Calculated properties

Formula	Symmetry	System	Functional	Remark	Result	lab value
AcBr₂Cl	Cmcm, no. 63	-	DD-r²SCANH with spin-orbit coupling	-	calculated bandgap energy 5.91 eV	-
Zr-Pd-Al compound ZrPdAl	P-62m, no. 189	-	r2SCAN	-	mass density 7.03 g/cc; energy relative to the most stable decomposition products -24 meV/atom; cohesive energy of the solid 5.26 eV/atom; electronic density of states at the Fermi level N(EF) 0.30 per eV per atom	-
Li₄MnZr₂Br₁₂ (lithium manganese zirconium bromide)	Cmmm, no. 65	-	r²SCAN+rVV10	the magnetic order is undecided	net spin moment 0.26 μ_B/atom	-
RbN3	Immm	-	r²SCAN+rVV10	-	mass density 2.50 g/cc; cohesive energy of the solid 4.00 eV/atom	RbN3 (I4/mcm): density = 2.79 g/cm³
Tl₃InCl₄ (thallium indium chloride)	R-3m, no. 166	-	r²SCAN+rVV10	-	calculated bandgap energy 1.95 eV	-
Li₂MgH₄ (lithium magnesium hydride)	Imma, no. 74	-	r²SCAN+rVV10	-	maximum Brillouin figure of merit n⁷p²/(ρv) 128 10⁻⁹ m² s/kg; orientation-averaged dn/dp 6.89 10⁻³ per GPa; maximum stress-optic coefficient 4.52 per TPa; maximum acousto-optic figure of merit M2 for longitudinal waves 1.39 10⁻¹⁵ s³/kg	-
La-Au compound LaAu₄	I4/mmm, no. 139	-	r²SCAN+rVV10	-	net spin moment 0.00 μ_B/atom	-
LaF3	R-3c	-	r²SCAN, of the electrons alone, at long wavelengths	-	optical anisotropy Δn 0.107; refraction index 1.661	LaF3 (P-3c1): refractive index = 1.639 (single crystal, at 325 nm, 300 K)
bismuth telluride chloride (BiTeCl)	Pmmn, no. 59	-	r²SCAN+rVV10	-	mass density 6.05 g/cc; energy relative to the most stable decomposition products 90 meV/atom; cohesive energy of the solid 2.75 eV/atom	-
Pd3Ge	Pbam	-	r2SCAN	-	cell volume per atom 15.5 Å³/atom	-
BaHS(BH4)	Cm	-	r2SCAN	-	E_f -0.65 eV/atom	-
LiSi₇S	P-3m1, no. 164	carriers: electrons	a calculation of masses (PBEsol's bands fitted to HSE06's, without spin-orbit coupling)	-	min[E_CB2(k) − E_CB1(k)] for k near the CBM (HSE06) 0.14 eV	-
InGe₃Si₆	I-4m2, no. 119	non-spin-polarized	r2SCAN	-	mass density 3.77 g/cc; cohesive energy of the solid 4.15 eV/atom; electronic density of states at the Fermi level N(EF) 0.08 per eV per atom	-
Ag₆O (silver oxide)	P-3m1, no. 164	-	r²SCAN+rVV10	-	solar absorptivity of a planar surface 23 %; plasmonic FOM (−Re ε/Im ε) at 633 nm 2.03; optical reflectance for 633 nm light 80 %; polarization contrast in reflectance at 633 nm 4 points	-
SrLaPt₂Sb₂ (strontium lanthanum platinum antimonide)	P6₃/mmc, no. 194	-	r2SCAN	-	energy relative to the most stable decomposition products -6 meV/atom; cohesive energy of the solid 4.92 eV/atom; electronic density of states at the Fermi level N(EF) 0.34 per eV per atom	-
orthorhombic inverse perovskite Sr₃SiO	-	-	HSE06	-	cell volume per atom 25.6 Å³/atom	volume = 25.54 Å³/atom (diffraction)